Calculated properties

Cl₃CsEu (space group Pnma, no. 62) by PBE => atomic volume 35.9 Å³ per atom
CdPd₂Y (space group Fm3̄m, no. 225) by PBE => atomic volume 19.6 Å³ per atom
AgMnF6 (space group P-1) by r2SCAN+U => atomic volume 12.7 Å³ per atom
MnNb2S4 (space group Cc) by r2SCAN+rVV10 => atomic volume 17.6 Å³ per atom
Fe₂S₃Se (space group Pm, no. 6) by r2SCAN+rVV10 => atomic volume 14.1 Å³ per atom
Zr15O2 (space group P-3) by r²SCAN => atomic volume 21.0 Å³ per atom
Au₂Bi₃Pd (space group R3m, no. 160) by r²SCAN => atomic volume 24.6 Å³ per atom
Ba₂CrO₄ (space group Pnma, no. 62) by r²SCAN => atomic volume 16.9 Å³ per atom; vs observed: Ba2CrO4 (Pna21): volume 16.76 Å³/atom (diffraction)
Li₃S₄Ta (space group P4̄3m, no. 215) by r²SCAN => atomic volume 27.9 Å³ per atom
Ag₆F₉V₂ (space group C2/c, no. 15) by r2SCAN+U => atomic volume 14.0 Å³ per atom
HNaO (space group Fddd, no. 70) by PBE => atomic volume 12.2 Å³ per atom; vs observed: HNaO (P21/m): volume 10.98 Å³/atom (diffraction)
O₁₃Ra₁₁V (space group P4/mmm, no. 123) by r2SCAN+U => atomic volume 21.5 Å³ per atom
Bi₄Mg₇Te (space group R3̄m, no. 166) by r2SCAN+rVV10 => atomic volume 27.4 Å³ per atom
Nb₂NiOs₅ (space group Pmmn, no. 59) by r²SCAN => atomic volume 14.5 Å³ per atom
N₂P (space group Pa3̄, no. 205) by PBE => atomic volume 9.0 Å³ per atom
As₂Hg₅ (space group I2₁3, no. 199) by HSE06+D3 => atomic volume 29.7 Å³ per atom
LiFe4CrO8 (space group C2/m) by r2SCAN+U => atomic volume 10.3 Å³ per atom
Br₃RbTl (space group P2₁/c, no. 14) by r2SCAN+rVV10 => atomic volume 36.0 Å³ per atom
rock salt FK by PBE => atomic volume 19.9 Å³ per atom; vs observed: volume 19.11 Å³/atom (diffraction)
MnO₄W (space group I4₁md, no. 109) by PBE+U => atomic volume 12.1 Å³ per atom; vs observed: MnO4W (P2/c): volume 11.53 Å³/atom (diffraction)
Na4EuSi2Se6 (space group C2) by PBE => atomic volume 25.9 Å³ per atom
Ba2TaMoO6 (space group P63/mmc), no spin by r²SCAN => atomic volume 13.8 Å³ per atom
LaZn₂ (space group P6/mmm, no. 191) by PBE => atomic volume 22.9 Å³ per atom; vs observed: LaZn2 (Imma): volume 23.00 Å³/atom (diffraction)
CoCrO₃ (space group R3̄, no. 148) by PBE => atomic volume 9.2 Å³ per atom
ThPt (space group Pnma) by PBE => atomic volume 24.7 Å³ per atom
Y3Pt5Al6 (space group C2/m) by r²SCAN => atomic volume 18.0 Å³ per atom
Ca2BN2Cl (space group Pnma) by PBEsol => atomic volume 16.6 Å³ per atom; vs observed: volume 16.94 Å³/atom (diffraction)
BKO₄Si (space group P6₃, no. 173) by PBE => atomic volume 12.0 Å³ per atom
Au₂LiS₄Ta (space group P2/m, no. 10) by HSE06+D3 => atomic volume 19.1 Å³ per atom
Au₂P₂Tl (space group Cmcm, no. 63) by r2SCAN+rVV10 => atomic volume 20.9 Å³ per atom
Fr2CdSnPo4 (space group C2) by r²SCAN => atomic volume 48.0 Å³ per atom
CaCuN (space group P4₂/mmc, no. 131) by r²SCAN => atomic volume 15.1 Å³ per atom